compound; symmetry; case; functional; remark; theoretical lowest direct bandgap [eV]; observed
BiSr2AsO6; I4/m; -; HSE06@PBE; -; 3.687; -
LiCs2SbI6; Fm-3m; -; PBEsol; -; 2.135; -
BaPbO3 (barium metaplumbate); Imma; started as Imma; AM05; -; 0.280; -
wurtzite BeSe; P63mc; -; PBE+D3; -; 4.644; BeSe (zincblende, F-43m): smallest direct gap 5.5 eV (direct gap at zone centre)
ZnSnTe2; P-6m2; -; LDA; doubtful: the gap is so narrow that the bands may be crossed or inverted; 0.384; -
SnMgO2; P4/nmm; -; HSE06; -; 2.790; -
GeSi5; P3m1; at 3 GPa; HSE06@PBE; -; 1.963; -
ScSbSe2Te; -; sheet, +2% biaxial strain in its plane; rSCAN; -; 1.418; -
ordered Ga0.5In1.5O3; R3; -; HSE06@PBE; -; 3.198; -
NbTaScLuO8; P2; +4.5% biaxial strain in the (010) plane, other dimensions held; PBE; -; 3.142; -
SiO2 (silica); P6222; -; PBE; -; 5.729; SiO2 (P42/mnm): optical gap 8.75 eV (single crystal, 290 K, optical absorption threshold)
Ga2YBN4; Pm; -; PBEsol; -; 1.746; -
CaTa2O6 (calcium metatantalate); P42/mnm; +1.6% biaxial strain in the (100) plane; PBE0@PBE; -; 5.027; -
ordered In0.5Ga0.5N; Pmn21; +1% biaxial strain in the (001) plane; PBE; -; 0.290; In0.5Ga0.5N (alloy, wurtzite, P63mc): band gap 1.75 eV (film, 295 K, optical absorption)
ordered AlSb0.5As0.5; P-4m2; -; WC; -; 0.607; -
ordered AgCl0.6I0.4; Immm; +3% biaxial strain in the (001) plane, other dimensions held; HSE06@PBE; -; 1.853; -